[LDA] tetragonal SnTiCa2O6 [I4/m]: atomic volume = 11.5 Å³/atom
[BLYP] Cd3HgTe4 [P-43m]: atomic volume = 39.1 Å³/atom
[AM05] AlNbO4 [P-4m2]: atomic volume = 9.7 Å³/atom
[PBE] marcasite-type OsP2: atomic volume = 15.0 Å³/atom [measured: volume 14.64 Å³/atom (diffraction)]
[PET-OMat-S (machine-learned potential)] trigonal AlGaInN3 [P3m1], under biaxial strain of -0.75% in the (11-20) plane: atomic volume = 10.3 Å³/atom
[LDA] bromargyrite (AgBr), under 2 GPa pressure: atomic volume = 21.0 Å³/atom [measured: AgBr (Fm-3m) at ambient pressure: volume 24.07 Å³/atom (diffraction)]
[PBEsol] cubic SnInNa2 [F-43m]: atomic volume = 25.7 Å³/atom
[PBE] trigonal ZrHf2C3 [P-3m1]: atomic volume = 12.8 Å³/atom